HSE06@PBE predicts that ZrCs₂Cl₆ [No. 225] has a computed bandgap energy of 5.4 eV. Measurements on ZrCs2Cl6 (Fm-3m) find an optical gap of 4.77 eV (nanostructure, UV-visible absorption onset).
GW (G₀W₀@PBE) predicts that 2H-SiC [P63mc] (at 10 GPa) has a computed bandgap energy of 3.1 eV. In the lab, SiC (2H, P63mc) at ambient pressure shows a band gap of 3.2 eV.
r²SCAN gives zinc-blende ZnS [F-43m] a computed bandgap energy of 2.7 eV. Measurements on it find a band gap of 3.68 eV (cubic, 298 K).
RPBE predicts that InSc₂ [No. 194] has a computed bandgap energy of 0.0 eV.
DFT-LDA predicts that rock-salt NaBr [No. 225] has a computed bandgap energy of 3.8 eV. As measured, NaBr (Fm-3m) has a band gap of 7.5 eV (rock-salt, approximate).
PBE+D3 gives Al₃P₂Sb [No. 119] (-0.8% (001) biaxial strain) a computed bandgap energy of 1.0 eV.
HSE06@PBE gives zinc-blende CdS a computed bandgap energy of 2.0 eV. In the lab, it shows a band gap of 2.5 eV (β, zincblende).
HSE predicts that 2H-Si has a computed bandgap energy of 1.0 eV. Experiment gives it a band gap of 1.2 eV (4-layer polytype, optical transmission).
GLLB-SC predicts that B1 NaCl (-0.8% uniaxial deformation along [110]) has a computed bandgap energy of 9.5 eV. When unstrained NaCl (Fm-3m) is measured, the band gap is 8.75 eV.
r²SCAN gives Al2GaN3 [Immm] (on the lattice of Sc2GaN3) a computed bandgap energy of 1.6 eV. Experiment gives Al2GaN3 (alloy, P63mc) a band gap of 4.87 eV (film, optical transmittance and reflectance).
GGA-PBEsol predicts that SnGeSi₄ [No. 119] (+3% (001) biaxial strain) has a computed bandgap energy of 0.0 eV.
GW (G₀W₀@PBEsol) gives zinc-blende ZnSe [No. 216] (1 GPa) a computed bandgap energy of 2.4 eV. When ZnSe (F-43m) at ambient pressure is measured, the band gap is 2.7 eV (bulk).
r²SCAN predicts that rock-salt ScAs [Fm-3m] (+2% biaxial strain in the (001) plane, other dimensions held) has a computed bandgap energy of 0.0 eV. Measurements on unstrained ScAs (Fm-3m) find a band gap of 0 eV (metallic, no gap).
r²SCAN gives zinc-blende GaAs (0.5 GPa) a computed bandgap energy of 1.0 eV. Experiment gives GaAs (sphalerite, F-43m) at ambient pressure a band gap of 1.42 eV (298 K).
B3PW91 predicts that α-GeTe (-2.4% (0001) biaxial strain) has a computed bandgap energy of 0.9 eV. In the lab, unstrained GeTe (distorted rock salt, R3m) shows a band gap of 0.6 eV.
r²SCAN predicts that Ga₃PBi₂ [No. 119] has a computed bandgap energy of 0.0 eV.